LDA predicts that a 2D form of carbon (C) (+0.5% uniaxial strain in its plane, at right angles to a shortest lattice vector) has a computed VBM–CBM gap of 0.0 eV.
r²SCAN predicts that hcp silver (-2.4% biaxial strain in the (0001) plane) has a computed VBM–CBM gap of 0.0 eV. As measured, unstrained Ag (Fm-3m) has a band gap of 0 eV (a metal, no gap).